| Formula | Symmetry | System | lab value | Theory | Remark | Result |
|---|---|---|---|---|---|---|
| VCo2Ge | Fm-3m | at 8 GPa | - | DFT (r2SCAN) | - | density of states within about 0.2 eV of the Fermi level 0.670 states/eV per atom; mean Fermi velocity 2.255 10⁵ m/s; spin polarisation near the Fermi level 99.96 %; largest spin moment on one atom 1.150 μB |
| ZnO | P63mc | - | - | DFT (PBE) | - | volume 12.3 Å³ per atom |
| GaNbC2 | P63mc | - | - | DFT (PBE) | - | lowest optical phonon at the zone centre (negative if imaginary) 72.62 cm⁻¹ |
| wurtzite InP | P63mc | -3% biaxial strain in the (11-20) plane | InP (P63mc): hole mass 0.25 m_e (nanostructure, in the basal plane, magneto-photoluminescence up to 29 T) | mBJ | - | hole mass (harmonic mean over directions) 0.327 m_e |
| Ga5As2Sb3 | R3m | -1.5% uniaxial strain along [0001] | - | r2SCAN+D3(BJ) | - | theoretical band gap 0.00 eV |
| In2SeS | P-3m1 | -3% biaxial strain in the (0001) plane | - | PET-OMAD-S+D3(BJ) (machine-learned potential) | without LO-TO splitting | highest zone-center phonon 305 cm⁻¹ |
| ordered Zn0.5Hg0.5Se0.75Te0.25 | Pm | at 8 GPa | - | hybrid DFT (HSE06) | - | theoretical smallest direct gap 1.166 eV |
| tetragonal La2CoO4 | I4/mmm | - | - | WC | - | magnetic moment 0.31 μB per atom |
| SiAl | Cmmm | - | - | DFT (PBEsol) | - | density of states within about 0.2 eV of the Fermi level 0.414 states/eV per atom; mean Fermi velocity 13.76 10⁵ m/s |
| MgZn5O6 | P3m1 | - | - | DFT (PBEsol) | - | theoretical smallest direct gap 0.782 eV |
| NiInSi | I4mm | - | - | rev-vdW-DF2 | - | volume 16.3 Å³ per atom |
| CaZrMn2Co2 | Imm2 | +2% biaxial strain in the (001) plane | - | DFT-LDA | - | density of states within about 0.2 eV of the Fermi level 1.106 states/eV per atom; spin polarisation near the Fermi level -4.78 %; largest spin moment on one atom 1.849 μB |